Computed values

## WSeS (P6̄m2, hexagonal)
HSE06 hybrid DFT results
calculated largest spacing between adjacent energy levels near the Fermi level: 1.400 eV
calculated gap between the highest occupied and lowest unoccupied levels: 1.400 eV
observed: WSeS (P3m1): optical gap = 1.9 eV (film, 1 layer, 0 K, photoluminescence)

## Al₃BAs₄ (R3m, rhombohedral)
PBE0@PBE results
calculated largest spacing between adjacent energy levels near the Fermi level: 1.814 eV
calculated gap between the highest occupied and lowest unoccupied levels: 1.814 eV

## aluminum indium nitride Al₂InN₃ (Cmc2₁, orthorhombic), neutral aluminum antisite on the indium site, supercell of 48 atoms
HSE06 hybrid DFT results
calculated largest spacing between adjacent energy levels near the Fermi level: 3.393 eV
calculated gap between the highest occupied and lowest unoccupied levels: 3.393 eV

## PbSnSeTe (R3m), Cl substituting for Se, 14.3% Cl
LDA (VWN) results
calculated largest spacing between adjacent energy levels near the Fermi level: 0.300 eV
calculated gap between the highest occupied and lowest unoccupied levels: 0.000 eV

## CuAu-type InGaP₂, neutral gallium vacancy, supercell of 32 atoms
PBE+D3 results
calculated largest spacing between adjacent energy levels near the Fermi level: 0.870 eV
calculated gap between the highest occupied and lowest unoccupied levels: 0.000 eV
observed: undoped Ga0.5In0.5P (alloy, F-43m): band gap = 1.98 eV

## ScGa2AlO6 (R3), Cd substituting for Ga (site 2 of 2), 1 in 8
DFT (PBEsol) results
calculated largest spacing between adjacent energy levels near the Fermi level: 3.520 eV
calculated gap between the highest occupied and lowest unoccupied levels: 0.000 eV

## rutile GeO2 (P42/mnm)
r2SCAN+rVV10 results
calculated largest spacing between adjacent energy levels near the Fermi level: 2.390 eV
calculated gap between the highest occupied and lowest unoccupied levels: 2.390 eV
observed: band gap = 4.68 eV (rutile, 10 K, optical absorption)

## antifluorite Li2Te (Fm-3m), As substituting for Te, 25% As
DFT (PBE) results
remark: doubtful: the moment doesn't fit the electron count, so bands are partly filled on this k-mesh
calculated largest spacing between adjacent energy levels near the Fermi level: 2.024 eV
calculated gap between the highest occupied and lowest unoccupied levels: 0.000 eV

## Al₆P₂AsSb₃ (Pmm2, orthorhombic)
r2SCAN meta-GGA results
calculated largest spacing between adjacent energy levels near the Fermi level: 1.190 eV
calculated gap between the highest occupied and lowest unoccupied levels: 1.190 eV

## HfSiO₄ (Cmmm, orthorhombic), phosphorus on the oxygen site (next to 1 Si), dopant: P, 25%
HSE06+D3(BJ)-ATM results
remark: doubtful
calculated largest spacing between adjacent energy levels near the Fermi level: 0.705 eV
observed: undoped HfSiO4 (amorphous): band gap = 6.0 eV

## Ga₂AlP₂As (P3m1, trigonal), germanium on the phosphorus site (next to 3 Al and 1 Ga), 1 out of 8
RPBE+D3 results
calculated largest spacing between adjacent energy levels near the Fermi level: 0.933 eV
calculated gap between the highest occupied and lowest unoccupied levels: 0.000 eV

## TlBiSeTe (R3m, rhombohedral)
r2SCAN meta-GGA results
calculated largest spacing between adjacent energy levels near the Fermi level: 0.523 eV
calculated gap between the highest occupied and lowest unoccupied levels: 0.523 eV

## aluminum gallium oxide Al₃GaO₆ (Cm, monoclinic), cadmium on the aluminum site (site 3 of 3), 1 out of 12
PBEsol0 results
calculated largest spacing between adjacent energy levels near the Fermi level: 4.219 eV
calculated gap between the highest occupied and lowest unoccupied levels: 1.620 eV
net μ_spin per cell: 1 Bohr magnetons
maximum local spin moment: 0.513 Bohr magnetons
observed: Al3GaO6 (alloy, R-3c): band gap = 7.88 eV (film, XPS energy-loss onset)

## indium gallium arsenide In₃Ga₂As₅ (Cm, monoclinic), neutral gallium antisite on the indium site (site 3 of 3), supercell of 30 atoms
PBEsol0 results
calculated largest spacing between adjacent energy levels near the Fermi level: 0.357 eV
calculated gap between the highest occupied and lowest unoccupied levels: 0.357 eV

## magnesium zinc oxide MgZnO₂ (C2, monoclinic)
HSE06@PBE results
calculated largest spacing between adjacent energy levels near the Fermi level: 3.696 eV
calculated gap between the highest occupied and lowest unoccupied levels: 3.696 eV
observed: Mg0.5Zn0.5O (alloy): band gap = 4.5 eV (film, metastable solid solution)

## LiHS (Pmc21), Br substituting for S (site 1 of 2), 1 in 8
DFT-LDA results
remark: doubtful
calculated largest spacing between adjacent energy levels near the Fermi level: 1.640 eV

## Al₅P₂As₃ (R3m, rhombohedral), tin on the arsenic site (site 1 of 3), 1 out of 9
DFT (PBEsol) results
calculated largest spacing between adjacent energy levels near the Fermi level: 0.484 eV
calculated gap between the highest occupied and lowest unoccupied levels: 0.000 eV

## β-Si₃N₄
revPBE results
calculated largest spacing between adjacent energy levels near the Fermi level: 4.207 eV
calculated gap between the highest occupied and lowest unoccupied levels: 4.207 eV
observed: Si3N4 (amorphous): band gap = 5.0 eV (stoichiometric)

## α-LiGaO₂ (R3̄m, rhombohedral), nitrogen on the oxygen site, 1 out of 14
mBJ results
remark: doubtful
calculated largest spacing between adjacent energy levels near the Fermi level: 3.431 eV
observed: undoped LiGaO2 (orthorhombic, Pna21): band gap = 5.6 eV

## HfSi₅N₈ (I4̄, tetragonal)
HSE06@PBE results
calculated largest spacing between adjacent energy levels near the Fermi level: 4.772 eV
calculated gap between the highest occupied and lowest unoccupied levels: 4.772 eV

## LiNbO3-type TiFeO₃, neutral iron vacancy, supercell of 40 atoms
DFT (PBE) results
calculated largest spacing between adjacent energy levels near the Fermi level: 0.777 eV
calculated gap between the highest occupied and lowest unoccupied levels: 0.000 eV

## hafnium titanium vanadium oxide Hf₂TiVO₈ (Pm, monoclinic), neutral vanadium antisite on the hafnium site (site 2 of 2), supercell of 24 atoms
r2SCAN meta-GGA results
calculated largest spacing between adjacent energy levels near the Fermi level: 2.019 eV
calculated gap between the highest occupied and lowest unoccupied levels: 0.865 eV

## cadmium aluminum sulfide CdAl₂S₄ (I4₁/amd, tetragonal), bismuth on the cadmium site, 1 out of 4
vdW-DF2 results
calculated largest spacing between adjacent energy levels near the Fermi level: 1.112 eV
calculated gap between the highest occupied and lowest unoccupied levels: 0.000 eV
observed: undoped CdAl2S4 (I-4): band gap = 3.82 eV (single crystal, 295 K, transmittance and reflectance)

## Mg₂GeSiN₄ (P2₁, monoclinic), bismuth on the magnesium site (site 1 of 2), 1 out of 8
DFT-LDA results
calculated largest spacing between adjacent energy levels near the Fermi level: 1.165 eV
calculated gap between the highest occupied and lowest unoccupied levels: 0.125 eV

## GeSi₁₃ (Cm, monoclinic), neutral germanium antisite on the silicon site (site 4 of 13), supercell of 42 atoms
DFT-LDA results
calculated largest spacing between adjacent energy levels near the Fermi level: 0.500 eV
calculated gap between the highest occupied and lowest unoccupied levels: 0.500 eV

## cadmium zinc sulfide CdZnS₂ (P4̄m2, tetragonal)
HSE06@PBE results
calculated largest spacing between adjacent energy levels near the Fermi level: 2.425 eV
calculated gap between the highest occupied and lowest unoccupied levels: 2.425 eV

## InGa2AlO6 (Cm), neutral O vacancy (next to 2 Ga), 30-atom cell
DFT (PBEsol) results
calculated largest spacing between adjacent energy levels near the Fermi level: 2.420 eV
calculated gap between the highest occupied and lowest unoccupied levels: 2.420 eV

## manganese cobalt fluoride MnCoF₄ (Cmm2, orthorhombic)
HSEsol results
remark: doubtful
calculated largest spacing between adjacent energy levels near the Fermi level: 4.713 eV

## tantalum vanadium oxide Ta₃VO₁₀ (Pm, monoclinic)
PBE0 results
calculated largest spacing between adjacent energy levels near the Fermi level: 3.739 eV
calculated gap between the highest occupied and lowest unoccupied levels: 3.739 eV

## ceria (CeO₂), lanthanum on the cerium site, 1 out of 8
HSE03 results
calculated largest spacing between adjacent energy levels near the Fermi level: 3.005 eV
calculated gap between the highest occupied and lowest unoccupied levels: 0.000 eV
observed: undoped CeO2 (Fm-3m): band gap = 3.2 eV (bulk)

## In₂Al₄P₃As₃ (Cm, monoclinic), silicon on the phosphorus site (next to 1 Al and 3 In), dopant: Si, 16.7%
r2SCAN+D4 results
calculated largest spacing between adjacent energy levels near the Fermi level: 1.328 eV
calculated gap between the highest occupied and lowest unoccupied levels: 0.000 eV

## tantalum niobium oxide TaNbO₅ (Pm, monoclinic), neutral oxygen vacancy (next to 2 Nb and 1 Ta), supercell of 28 atoms
HSE06@PBE results
calculated largest spacing between adjacent energy levels near the Fermi level: 2.709 eV
calculated gap between the highest occupied and lowest unoccupied levels: 1.130 eV